Computed values

In the lab, Ti (α, hexagonal, P63/mmc) shows a density of 4.5 g/cm³. Calculations on Ti (Ibam, #72) with r2SCAN yield a lattice parameter along the a axis of 4.994 Å, a b lattice parameter of 7.467 Å, a c-axis length of 5.565 Å, a crystal density of 4.596 g/cc and an avg. NN distance r_NN of 2.744 Å.
Calculations on Na2YScSeS3 (Pm) with r2SCAN yield a lattice parameter along the a axis of 6.776 Å, a b lattice parameter of 3.912 Å, a c-axis length of 7.056 Å, a crystal density of 3.333 g/cc, an avg. NN distance r_NN of 2.715 Å and a cell angle beta (conventional cell) of 109.0 degrees.
With r2SCAN+D3(BJ), we obtain for HgSbP (Cm) (+0.8% uniaxial strain along [010]) a lattice parameter along the a axis of 6.391 Å, a b lattice parameter of 3.723 Å, a c-axis length of 7.402 Å, a crystal density of 6.961 g/cc, an avg. NN distance r_NN of 2.836 Å and a minimum first-shell coordination distance d_min of Hg of 3.374 Å.
With r2SCAN, we obtain for MoSiC2 (R3m) a lattice parameter along the a axis of 3.105 Å, a c-axis length of 16.68 Å, a crystal density of 5.296 g/cc and an avg. NN distance r_NN of 1.929 Å.
With r2SCAN, we obtain for Co2Ru3Mo (P-6m2, #187) a lattice parameter along the a axis of 2.689 Å, a c-axis length of 12.54 Å, a crystal density of 10.93 g/cc and an avg. NN distance r_NN of 2.579 Å.
Calculations on Pt3Cs2Se4 (Fmmm, #69) with r2SCAN yield a lattice parameter along the a axis of 6.678 Å, a b lattice parameter of 11.43 Å, a c-axis length of 14.11 Å, a crystal density of 7.197 g/cc, an avg. NN distance r_NN of 2.777 Å and an average distance from Pt to its 4 nearest neighbors of 2.476 Å.
With r2SCAN, we obtain for GaAlBaTe4 (P-42m, #111) a lattice parameter along the a axis of 8.627 Å, a c-axis length of 6.758 Å, a crystal density of 4.915 g/cc and an avg. NN distance r_NN of 2.781 Å.
With PBEsol, we obtain for CuPt5 (Amm2, #38) a lattice parameter along the a axis of 4.551 Å, a b lattice parameter of 8.166 Å, a c-axis length of 4.711 Å, a crystal density of 19.71 g/cc, an avg. NN distance r_NN of 2.719 Å and an average distance from Cu to its 12 nearest neighbors of 2.743 Å.
Experimentally, Al2CaO4 (P21/m) has a = 5.556, b = 3.763, c = 7.056 Å (on the paper's own axes). Experimentally, unstrained Al2CaO4 (orthorhombic) has a density of 2.98 g/cm³ (single crystal). With HSE06, we obtain for Al2CaO4 (P21/m, #11) (biaxial ε_∥ = -1.6%, (001) plane) a lattice parameter along the a axis of 5.459 Å, a b lattice parameter of 3.706 Å, a c-axis length of 7.095 Å, a crystal density of 3.726 g/cc, an avg. NN distance r_NN of 1.931 Å and a minimum first-shell coordination distance d_min of O of 1.860 Å.
Experiment gives CuSn (P63/mmc) a = 4.2, c = 5.1 Å (NiAs type (B8)). With r2SCAN, we obtain for NiAs-type CuSn a lattice parameter along the a axis of 4.138 Å, a c-axis length of 5.013 Å, a crystal density of 8.141 g/cc, an avg. NN distance r_NN of 2.602 Å and a minimum pair distance r_min around Sn sites of 2.698 Å.
As measured, unstrained SnCdAs2 (chalcopyrite, I-42d) has a density of 5.71 g/cm³ (298 K). With r2SCAN, we obtain for SnCdAs2 (P-4m2, #115) (biaxial ε_∥ = +1.2%, (001) plane) a lattice parameter along the a axis of 4.330 Å, a c-axis length of 6.115 Å, a crystal density of 5.518 g/cc, an avg. NN distance r_NN of 2.646 Å, a minimum first-shell coordination distance d_min of Sn of 2.658 Å and a largest Sn–ligand distance in the first coordination shell of 2.658 Å.
Calculations on Cd2BaGe2 (Fmmm, #69) with PBEsol yield a lattice parameter along the a axis of 6.610 Å, a b lattice parameter of 6.631 Å, a c-axis length of 11.07 Å, a crystal density of 6.944 g/cc, an avg. NN distance r_NN of 2.832 Å and an average distance from Cd to its 4 nearest neighbors of 2.782 Å.
In the lab, unstrained SrC2 (tetragonal, I4/mmm) shows a = 4.11, c = 6.68 Å and a density of 3.2 g/cm³. Calculations on tetragonal SrC2 (biaxial ε_∥ = -2.4%, (110) plane) with HSE06 yield a lattice parameter along the a axis of 4.082 Å, a c-axis length of 6.631 Å, a crystal density of 3.358 g/cc, an avg. NN distance r_NN of 1.729 Å, a minimum first-shell coordination distance d_min of C of 1.248 Å and a largest C–ligand distance in the first coordination shell of 1.248 Å.
When WBi2O6 (Aea2) is measured, a = 5.461 Å (nanostructure, powder XRD, on the paper's own axes). When unstrained WBi2O6 (Pca21) is measured, the density is 9.5 g/cm³. Calculations on WBi2O6 (Aea2, #41) (-1.5% [010] uniaxial strain) with r2SCAN yield a lattice parameter along the a axis of 5.522 Å, a b lattice parameter of 16.31 Å, a c-axis length of 5.529 Å, a crystal density of 9.305 g/cc, an avg. NN distance r_NN of 1.980 Å and a largest O–ligand distance in the first coordination shell of 2.769 Å.
Experiment gives unstrained SiC (α (6H), P63mc) a density of 3.2 g/cm³. With r2SCAN+rVV10, we obtain for SiC (P-6m2, #187) (-3% [0001] uniaxial strain) a lattice parameter along the a axis of 3.079 Å, a c-axis length of 6.623 Å, a crystal density of 2.449 g/cc, an avg. NN distance r_NN of 1.778 Å, a minimum first-shell coordination distance d_min of Si of 1.778 Å and a largest Si–ligand distance in the first coordination shell of 1.778 Å.
In the lab, YB2 (P6/mmm) shows a = 3.298 Å (AlB2 type) and a density of 5.07 g/cm³ (AlB2 type, calculated from lattice constants, X-ray density). With r2SCAN, we obtain for AlB2-type YB2 a lattice parameter along the a axis of 3.300 Å, a c-axis length of 3.864 Å, a crystal density of 5.037 g/cc, an avg. NN distance r_NN of 2.175 Å and an average distance from Y to its 12 nearest neighbors of 2.713 Å.
With r2SCAN, we obtain for HgCdSeTe (Pm, #6) (+0.8% [001] uniaxial strain) a lattice parameter along the a axis of 6.297 Å, a b lattice parameter of 4.514 Å, a c-axis length of 9.085 Å, a crystal density of 6.682 g/cc, an avg. NN distance r_NN of 2.721 Å and a minimum first-shell coordination distance d_min of Se of 2.678 Å.
As measured, PbSe2 (I4/mcm) has a = 6.427, c = 7.703 Å (powder X-ray diffraction). With r2SCAN, we obtain for PbSe2 (I4/mcm, #140) a lattice parameter along the a axis of 6.477 Å, a c-axis length of 7.804 Å, a crystal density of 7.408 g/cc, an avg. NN distance r_NN of 2.653 Å, a minimum first-shell coordination distance d_min of Se of 2.377 Å and a largest Se–ligand distance in the first coordination shell of 2.377 Å.
In experiments on unstrained Mg2CaSb2 (Al2CaSi2 type, P-3m1), a = 4.66, c = 7.58 Å (X-ray diffraction) and the density is 3.95 g/cm³ (direct density measurement). With r2SCAN, we obtain for Mg2CaSb2 (P-3m1, #164) (+1.5% [11-20] uniaxial strain) a lattice parameter along the a axis of 4.665 Å, a c-axis length of 7.554 Å, a crystal density of 3.838 g/cc, an avg. NN distance r_NN of 2.932 Å, a minimum first-shell coordination distance d_min of Ca of 3.264 Å and a largest Ca–ligand distance in the first coordination shell of 3.295 Å.
With HSE06, we obtain for K2NiSe2 (Immm) a lattice parameter along the a axis of 3.580 Å, a b lattice parameter of 7.446 Å, a c-axis length of 9.731 Å, a crystal density of 3.775 g/cc, an avg. NN distance r_NN of 2.768 Å and an average distance from Ni to its 4 nearest neighbors of 2.370 Å.
Calculations on AlB5P5As (Pm, #6) (+2% [010] uniaxial strain) with r2SCAN yield a lattice parameter along the a axis of 5.821 Å, a b lattice parameter of 3.389 Å, a c-axis length of 8.248 Å, a crystal density of 3.171 g/cc, an avg. NN distance r_NN of 2.020 Å and a minimum first-shell coordination distance d_min of P of 1.966 Å.
Experimentally, Cu2ZnSiTe4 (I-42m) has a = 5.972, c = 11.797 Å (stannite, 300 K) and a density of 5.77 g/cm³ (stannite, 300 K, X-ray). With r2SCAN, we obtain for stannite Cu2ZnSiTe4 (I-42m) a lattice parameter along the a axis of 5.978 Å, a c-axis length of 11.90 Å, a crystal density of 5.708 g/cc and an avg. NN distance r_NN of 2.570 Å.
Calculations on CoFeSrSi2 (F222, #22) with PBEsol yield a lattice parameter along the a axis of 5.590 Å, a b lattice parameter of 5.591 Å, a c-axis length of 10.28 Å, a crystal density of 5.346 g/cc, an avg. NN distance r_NN of 2.430 Å and an average distance from Co to its 4 nearest neighbors of 2.244 Å.
Calculations on Ga3In2P4Sb (R3m, #160) (biaxial ε_∥ = +1.6%, (0001) plane) with r2SCAN yield a lattice parameter along the a axis of 4.148 Å, a c-axis length of 49.76 Å, a crystal density of 4.600 g/cc, an avg. NN distance r_NN of 2.458 Å, a minimum first-shell coordination distance d_min of In of 2.547 Å and a largest In–ligand distance in the first coordination shell of 2.565 Å.